formula; space group; system; functional; remark; result; expt.
HgSiNBi; No. 156; -; DFT (PBE); -; formation energy 0.5 eV per atom; -
cubic CsPbF3; Pm-3m; +1% uniaxial strain along [001]; CHGNet 0.3.0+D3(BJ) (machine-learned potential); -; V/N 23 Å3/atom; unstrained CsPbF3 (Pm-3m): volume 21.77 Å³/atom (diffraction)
Hg2Zn2S3Se; No. 156; -; PET-OMat-S (machine-learned potential); without LO-TO splitting; highest-frequency Γ mode without LO–TO splitting 307 cm^-1; -
elemental selenium (Se); No. 152; under uniaxial strain of +1% in the [11-20] direction; DFT (LDA); doubtful: the gap is so narrow that the bands may be inverted; harmonic average of the effective mass of holes over crystal directions 0.142 m0; unstrained Se (trigonal, P3121): hole mass 1.4 m_e (density-of-states)
Na6AsBi; P-6m2; -; DFT (PBEsol); -; "unit-cell edge length a 5.234 angstrom; cell parameter along the c axis 9.304 angstrom; ρ 3.174 g/cc; nearest-neighbor distance averaged over all atoms 2.999 angstrom"; -
InAl2N3; No. 9; ε_biax = +0.75% in the (010) plane; LAK; -; electron effective mass m* 0.27 m0; -
Zr3TiO8; No. 215; -; DFT (PBEsol); -; static dielectric constant κ 31; -
CsCl-type thallous bromide; No. 221; -; PW91; -; harmonic average of the effective mass of holes over crystal directions 0.315 m0; hole mass 0.7 m_e (cubic, polaron)
fluorite-type PtGa2; No. 225; ε_biax = +0.8% in the (001) plane; vdW-DF-cx; -; "near-Fermi-level density of states (DOS, window half-width ≈ 0.2 eV) 0.415 states/eV per atom; average band velocity magnitude at EF 9.965 10⁵ m/s; energy relative to the unstrained structure 0.280 meV/atom; average of the two in-plane principal stresses (tension taken as positive) 0.541 GPa"; -
LaTi2TaO8; I-4m2; -; DFT (PBE); -; "harmonic average of the effective mass of holes over crystal directions 1.362 m0; G_VRH 52.59 GPa; Young's modulus E in the Hill approximation 142.9 GPa; stiffness matrix element C11 295.4 GPa; stiffness matrix element C12 72.38 GPa"; -
monocalcium ferrite (CaFe2O4); No. 63; uniaxial [001] strain of +2%, laterally clamped; DFT (PBEsol); -; magnetic moment 1.1 Bohr magnetons per atom; -
scandium orthoniobate (ScNbO4); No. 115; -; DFT (PBE); -; harmonic average of the effective mass of holes over crystal directions 1.414 m0; -
NiHfTa2O8; P2; -; DFT (PBE); doubtful; electron effective mass m* 2.18 m0; -
Cs2FeS2; Ibam; -; revPBE; -; formation energy -1.0 eV per atom; -
Sr2HfFeO6; No. 225; -; AM05; doubtful: it includes the strain energy of another functional's geometry; formation energy -2.6 eV per atom; -
TaTiRu3Co3; P4mm; -1% biaxial strain in the (001) plane; DFT (PBEsol); -; "near-Fermi-level density of states (DOS, window half-width ≈ 0.2 eV) 1.151 states/eV per atom; energy relative to the unstrained structure 2.927 meV/atom; average of the two in-plane principal stresses (tension taken as positive) -3.581 GPa"; -